r2SCAN+rVV10 run on RaTe in Fm-3m finished: ρ_calc = 6.26 g cm⁻³, cohesive energy of the solid = 4.08 eV per atom
r2SCAN run on Zr3Be4 in Immm (remark: the magnetic order is undecided) finished: maximum on-site magnetic moment = 0.23 μB, spontaneous magnetization = 0.14 T, unsigned degree of spin polarisation at EF = 3 %, FM stabilisation energy against the most favourable competing order = 4 meV per magnetic atom
r2SCAN run on ZrTiN2 in R-3m finished: theoretical bandgap = 0.00 eV
a hybrid's calculation of manganese's light (HSE06 ΔSCF on r2SCAN+U's structure, scaled to measurement) run on ZnF2 in I-42d finished: Mn²⁺ photoluminescence (PL) energy = 2.18 eV
r2SCAN, with faces that PET-OMat relaxed and DFT didn't run on LaUO4 in R-3m finished: nanoparticle formation energy at a size of 5 nm, from slabs relaxed only with a machine-learned interatomic potential = -3.674 eV per atom
r2SCAN run on perovskite BaSnO3, neutral vacant O site finished: change in net magnetic moment per vacancy = 0.00 μB
r2SCAN run on wolframite-type ScTaO4 in P2/c finished: total magnetic moment per atom = 0.00 μB per atom
r2SCAN run on LuNiGa4 in Cmcm finished: enthalpy of formation = -0.52 eV per atom
r2SCAN+rVV10 run on LaAu2 in Imma, (011) surface finished: surface energy σ = 1.05 J/m²
r2SCAN run on Nd2NiGe3 in Pmm2 (remark: 4f moments left out) finished: total magnetic moment per atom = 0.00 μB per atom
VASP (PBEsol with hybrid band edges) run on gallium-doped silicon with a dopant concentration of 10^19.95 cm⁻³, grown at 850 °C under a hydrogen partial pressure of 10^−1.5 bar and subsequently annealed at 650 °C finished: log₁₀ of the valence-band hole concentration in cm⁻³ = 19.95, acceptor ionization energy = 0.0431 eV, log₁₀ of the concentration of compensating charges in cm⁻³ = 16.69, log10 of the solubility limit in cm⁻³ = 19.35, thermodynamic supersaturation = 0.276 eV
r2SCAN run on BaNbF6 in P-1 finished: volume = 14.7 Å3/atom